Computed values

monoclinic Bi1 Ca3 P1 in C2/m | r2SCAN+SOC | r2SCAN gap with SOC: 0.75 eV
KNaMg2Sb2 in P4mm | r2SCAN+SOC | r2SCAN gap with SOC: 1.36 eV
trigonal Bi3 Cl7 Po1 in P3m1 | r2SCAN+SOC | r2SCAN gap with SOC: 1.22 eV
monoclinic Bi1 Br1 Cd1 S2 in C2/m | r2SCAN+SOC | r2SCAN gap with SOC: 1.72 eV
FrPdF5 in Imma | r2SCAN+SOC | r2SCAN gap with SOC: 0.46 eV
monoclinic O8 P2 Sr1 Te1 in P2₁/c | r2SCAN+SOC | r2SCAN gap with SOC: 4.69 eV
triclinic Mg4 N4 Ti1 in P-1 | r2SCAN+SOC | r2SCAN gap with SOC: 2.23 eV
orthorhombic Ag1 Cl4 Cu2 Rb1 in I222 | r2SCAN+SOC | r2SCAN gap with SOC: 2.15 eV
monoclinic silver titanyl phosphate in C2/c | r2SCAN+SOC | r2SCAN gap with SOC: 1.77 eV
orthorhombic barium indium oxide in Pmm2 | r2SCAN+SOC | r2SCAN gap with SOC: 0.80 eV; vs experimental value: Ba2In2O5 (Ima2): optical gap 2.94 eV (at an unstated temperature, by diffuse reflectance spectroscopy, on a polycrystal)
SrReH9 in P63/mmc | r2SCAN+SOC | r2SCAN gap with SOC: 3.88 eV
monoclinic Au1 P1 S2 in Cm | r2SCAN+SOC | r2SCAN gap with SOC: 0.59 eV
orthorhombic C₁₆H₁₈O₂ in Fdd2 | r2SCAN+SOC | r2SCAN gap with SOC: 3.56 eV
orthorhombic Ca3 O7 Sn2 in Cmc2₁ | r2SCAN+SOC | r2SCAN gap with SOC: 3.50 eV
orthorhombic Lu4 O4 Se3 in Amm2 | r2SCAN+SOC | r2SCAN gap with SOC: 1.30 eV
tetragonal Br6 Hg1 Pd1 Rb2 in I4/mmm | r2SCAN+SOC | r2SCAN gap with SOC: 0.75 eV
ThH2Br2 in R-3m | r2SCAN+SOC | r2SCAN gap with SOC: 3.13 eV
monoclinic Cl1 H2 O2 Sc1 in P2₁/m | r2SCAN+SOC | r2SCAN gap with SOC: 3.89 eV
Cs2PtBrCl5 in I4mm | r2SCAN+SOC | r2SCAN gap with SOC: 1.80 eV
TiOCl3 in P21 | r2SCAN+SOC | r2SCAN gap with SOC: 2.62 eV
monoclinic F1 K1 S2 Zr1 in P2₁/m | r2SCAN+SOC | r2SCAN gap with SOC: 2.03 eV
orthorhombic Cl3 Ga1 Li1 in Pnma | r2SCAN+SOC | r2SCAN gap with SOC: 4.38 eV
triclinic C₁₂H₁₇NO₃ in P-1 | r2SCAN+SOC | r2SCAN gap with SOC: 4.79 eV
BaBr2·H2O in Pnma | r2SCAN+SOC | r2SCAN gap with SOC: 5.02 eV
monoclinic Cd1 Cl6 Sr2 in P2₁/c | r2SCAN+SOC | r2SCAN gap with SOC: 5.00 eV
Na2Li3TlBr6 in C2/m | r2SCAN+SOC | r2SCAN gap with SOC: 3.03 eV
monoclinic Au1 Cs3 F1 H1 in P2₁/m | r2SCAN+SOC | r2SCAN gap with SOC: 2.56 eV
triclinic C₇H₄N₂F₂ in P-1 | r2SCAN+SOC | r2SCAN gap with SOC: 3.44 eV
triclinic C₁₈H₁₀Cl₂N₂O₂ in P-1 | r2SCAN+SOC | r2SCAN gap with SOC: 1.26 eV
monoclinic zirconium trisulphide in P2₁/m | r2SCAN+SOC | r2SCAN gap with SOC: 1.45 eV; vs experimental value: optical gap 2.17 eV (monoclinic, single crystal, optical transmission)
tetragonal Cs2 F4 O2 Os1 in I4/mmm | r2SCAN+SOC | r2SCAN gap with SOC: 1.59 eV
triclinic C₂₆H₃₄Br₂N₂ in P-1 | r2SCAN+SOC | r2SCAN gap with SOC: 3.69 eV